FeSeO3F (P21/c) by DFT-HSE06 (remark: not the ground state) → calculated widest band gap in the vicinity of the Fermi level 3.524 eV, calculated ε(lowest unoccupied) − ε(highest occupied) 3.524 eV, highest spin magnetic moment among all atomic sites 4.180 Bohr magnetons
monoclinic ZrO2, Bi_Zr center, 1 in every 16 substituted by DFT-PBEsol → calculated widest band gap in the vicinity of the Fermi level 2.474 eV, calculated ε(lowest unoccupied) − ε(highest occupied) 0.115 eV; vs observed: undoped ZrO2 (P21/c): band gap 5.5 eV